Computed values

1. rhombohedral GeBi2Te4 (space group R-3m): rev-vdW-DF2 cell volume per atom 32.5 A^3/atom [experiment: volume 29.61 Å³/atom (diffraction)]
2. InAl2GaO6 (space group R3): r²SCAN cell volume per atom 9.8 A^3/atom
3. Sr2CuO4 (space group I4/mmm): r²SCAN cell volume per atom 13.0 A^3/atom
4. cubic Cs2SrPbF6 (space group Fm-3m): PBE cell volume per atom 23.0 A^3/atom
5. SnBiSbTe4 (space group R3m): LDA cell volume per atom 31.5 A^3/atom
6. monoclinic TiSnS4 (space group C2/m): PBE+D3(BJ) cell volume per atom 20.5 A^3/atom
7. rhombohedral GST-124 (space group R-3m): PET-MAD-S 1.6 (machine-learned potential) cell volume per atom 29.9 A^3/atom
8. tetragonal Rb3NaO12 (space group I-42m): SevenNet-l3i5 (machine-learned potential) cell volume per atom 18.6 A^3/atom
9. Ge3HfSi2N8 (space group C2): PET-MAD-S 1.6+D3(BJ) (machine-learned potential) cell volume per atom 11.0 A^3/atom
10. NaMnP (space group P4/nmm): SevenNet-l3i5 (machine-learned potential) cell volume per atom 16.9 A^3/atom
11. CdHgSTe (space group P3m1): RPBE cell volume per atom 32.9 A^3/atom
12. B3 aluminium arsenide: LAK cell volume per atom 23.5 A^3/atom [experiment: volume 22.67 Å³/atom (diffraction)]
13. L12 FeNi3 (space group Pm-3m): PET-OMat-S (machine-learned potential) cell volume per atom 11.0 A^3/atom [experiment: volume 11.14 Å³/atom (diffraction)]
14. rhombohedral thallium(I) metavanadate (space group R-3): PET-OMat-S (machine-learned potential) cell volume per atom 25.0 A^3/atom
15. CdSnGe2O7 (space group C2): r²SCAN cell volume per atom 13.0 A^3/atom
16. trigonal SnGe4C (space group P3m1): PET-MAD-S 1.6 (machine-learned potential) cell volume per atom 21.0 A^3/atom
17. trigonal CdZn2Te3 (space group P3m1): Stillinger-Weber (force field) cell volume per atom 30.1 A^3/atom
18. alpha-caesium perrhenate: SevenNet-0 (machine-learned potential) cell volume per atom 23.1 A^3/atom
19. Sn3GeO8 (space group I-42m): MACE-MPA-0 (machine-learned potential) cell volume per atom 11.2 A^3/atom
20. orthorhombic Cd3F2Br2Cl2 (space group Fmmm): optB88-vdW cell volume per atom 29.2 A^3/atom
21. BiF3 (space group Pm-3m): r²SCAN cell volume per atom 23.2 A^3/atom [experiment: BiF3 (Fm-3m): volume 12.09 Å³/atom (295 K, diffraction)]
22. orthorhombic CdSbS2Cl (space group Pnma): PET-OMat-S+D3(BJ) (machine-learned potential) cell volume per atom 23.0 A^3/atom [experiment: volume 23.80 Å³/atom (293 K, diffraction)]
23. orthorhombic WTiIr2O8 (space group Immm): PBE cell volume per atom 11.0 A^3/atom
24. trigonal In2AlNSb2 (space group P3m1): PBEsol cell volume per atom 25.6 A^3/atom